First-principles data

tetragonal ordered Mo0.5W0.5 (P4/mmm) by r2SCAN+rVV10 (remark: doubtful) => DOS near EF (about ±0.2 eV) 0.748 states/eV per atom
orthorhombic WCoSi (Amm2), under uniaxial strain of -0.8% in the [010] direction by rSCAN => DOS near EF (about ±0.4 eV) 0.546 states/eV per atom
monoclinic In4N3F3 (C2) by PBEsol => ρ_calc 6.604 g/cc, mean distance to the closest neighbouring atom 2.163 Å, a-axis length 10.64 Å, unit-cell parameter b 5.260 Å, lattice parameter c 5.761 Å, ∠(a, c) of the conventional cell 119.4 degrees
trigonal VSnS2Se2 (P3m1), +2% (0001) biaxial strain by PBE+D3(BJ) => DOS near EF (about ±0.2 eV) 0.481 states/eV per atom, spin polarization near the Fermi level 80.07 %, largest on-site spin moment 1.262 μB, energy relative to the unstrained structure 6.876 meV atom⁻¹, average in-plane normal stress (+ tensile, − compressive) 2.342 GPa
MgCAg3 (Pm-3m) by PBEsol => formation enthalpy 0.5 eV atom⁻¹
magnetite (Fe3O4) (Fd-3m) by HSE06 => largest on-site spin moment 4.002 μB; vs lab value: ordered moment 3.6 μB (single crystal, for Fe, 298 K, B (octahedral) site, possibly 1.2% Ti, room temperature uncertain)
CsCl-type YZn, +2% (111) biaxial strain by PBE => wavenumber of the lowest-lying optical phonon at the Brillouin zone centre (negative if imaginary) 136.6 cm^-1
trigonal Te (P3121), +2.25% uniaxial strain along [1-100], other dimensions held by PET-OMAD-S (machine-learned potential) (remark: without LO-TO splitting) => top zone-centre optical mode 129 cm^-1; vs lab value: unstrained Te (hexagonal (trigonal) tellurium, P3121): highest zone-centre phonon 141.1 cm⁻¹ (Raman)
tetragonal LaYPt4Ga4 (P4mm) by PBEsol => a-axis length 4.156 Å, lattice parameter c 10.69 Å, ρ_calc 11.57 g/cc, mean distance to the closest neighbouring atom 2.623 Å, shortest Ga nearest-neighbour distance 2.415 Å, d_max from Ga to its first coordination shell 2.555 Å
hexagonal WReS4 (P-6m2) by PBE => DOS near EF (about ±0.2 eV) 0.505 states/eV per atom, spin polarization near the Fermi level 24.56 %, largest on-site spin moment 0.476 μB
monoclinic La2LuAlO6 (Cm) by SevenNet-l3i5 (machine-learned potential) => wavenumber of the lowest-lying optical phonon at the Brillouin zone centre (negative if imaginary) -113.6 cm^-1
PbZrO2Se (P4/mmm), at 20 GPa by LDA => hole effective mass (harmonic mean over directions) 0.095 m_0
V4CrN5 (I4/m), on the lattice of Ti4CrN5 by PBEsol => magnetization M 0.0 μ_B/atom
tetragonal YInAlN3 (P4mm), 6 GPa by PBEsol => (V − V0)/V0 -3.106 %
cubic ordered AlSb0.25P0.75 (P-43m), at the lattice parameters of Al4AsP3 by GW (G0W0@PBE) => calculated Eg^dir 1.041 eV
cubic silicon nitride by SevenNet-l3i5+D3(BJ) (machine-learned potential) => volume 8 A^3/atom; vs lab value: Si3N4 (P63/m): volume 10.39 Å³/atom (150 K, diffraction)
B2 sodium chloride by GW (G0W0@PBEsol) => calculated band gap 6.6 eV; vs lab value: NaCl (Fm-3m): band gap 9.0 eV (approximate, optical absorption)
trigonal ordered Hf0.75Zr0.25S2 (P-3m1), at the lattice parameters of Hf3TiS8 by r2SCAN+rVV10 => calculated Eg^dir 1.873 eV
TaNbV3Mn (R3m), +2% biaxial strain in the (0001) plane, other dimensions held by PBE => DOS near EF (about ±0.2 eV) 0.516 states/eV per atom, energy relative to the unstrained structure 15.20 meV atom⁻¹, average in-plane normal stress (+ tensile, − compressive) 8.245 GPa
rhombohedral lithium hexafluorobismuthate (R-3) by PET-MAD-S 1.6 (machine-learned potential) => stiffness matrix element C44 22.88 GPa, νH 0.118, longitudinal wave velocity of the polycrystalline aggregate 3.071 km/s, isotropic aggregate VS 2.021 km/s, elastic-constant Debye temperature TD 279.0 K
monoclinic PbMg5S3Se3 (Cm), 2 GPa by MS2 (remark: doubtful) => hole effective mass (harmonic mean over directions) 1.242 m_0
tetragonal yttrium tantalate (P-4m2), 2.5 GPa by PBEsol => volume 11 A^3/atom; vs lab value: YTaO4 (P2/c) at ambient pressure: volume 12.21 Å³/atom (diffraction)
rhombohedral ordered Ba0.5Sr0.5TiO3 (R3m), +1% (0001) biaxial strain by PBEsol (remark: without LO-TO splitting) => top zone-centre optical mode 780 cm^-1
rhombohedral ordered CdS0.5Se0.5 (R-3m) by PET-OMat-S (machine-learned potential) => volume 22 A^3/atom